formula & space group & system & theory & result & measured \\
\hline
YZr2N3 & I4/mmm & +0.5% biaxial strain in the (001) plane & r2SCAN & a-axis length 3.328 Å; c-axis lattice parameter 13.98 Å; density ρ 6.722 g cm⁻³; mean nearest-neighbour (NN) spacing 2.283 Å; smallest first-neighbour distance of yttrium 2.353 Å; longest Y–neighbour distance in the first coordination sphere 2.395 Å & - \\
MgPtCuGa & F-43m & - & PBEsol+SOC & c$_{44}$ 71.61 GPa; Voigt-Reuss-Hill Poisson ratio ν$_{VRH}$ 0.404 & - \\
Ba$_5$Bi$_2$OSe & #123 & - & PBEsol+D3(BJ) & calculated electronic band gap 0.43 eV & - \\
NiAs-type CoSb & P63/mmc & - & PBEsol & θ$_D$^el 376.3 K & - \\
B2 RuZr & #221 & - & HSEsol & DOS within ~0.4 eV of E$_F$ 0.206 states/eV per atom; largest normal-mode wavenumber at the simulation cell's Brillouin-zone center 239.2 cm-1 & - \\
C$_4$HfMo$_2$Nb & #65 & - & r2SCAN+SOC & ΔH$_f$ -0.40 eV per atom & - \\
FeB-type hafnium monosilicide & #62 & (100) plane strained biaxially by +1.5%, remaining dimensions unchanged & LAK & DOS within ~0.2 eV of E$_F$ 0.202 states/eV per atom & - \\
CdHg$_2$SeTe$_2$ & #8 & at the lattice parameters of Hg$_2$ZnSeTe$_2$ & HSEsol & calculated E$_g$ (direct) 0.346 eV & - \\
PdTa$_2$ & #69 & - & HSE06 & transverse acoustic velocity v$_T$ in polycrystalline form 1.939 km/s; θ$_D$^el 254.6 K & - \\
gamma-CuI & F-43m & - & PBEsol & cell volume per atom 26.2 Å3/atom & volume = 29.08 Å³/atom (diffraction) \\
Ba$_2$CaLaSb$_2$ & #115 & - & HSE06 & calculated electronic band gap 0.00 eV & - \\
BeSe (beryllium selenide) & #136 & uniaxially strained by +1% along [001] & PBEsol & calculated E$_g$ (direct) 3.134 eV & unstrained BeSe (zincblende, F-43m): smallest direct gap = 5.5 eV (direct gap at zone centre) \\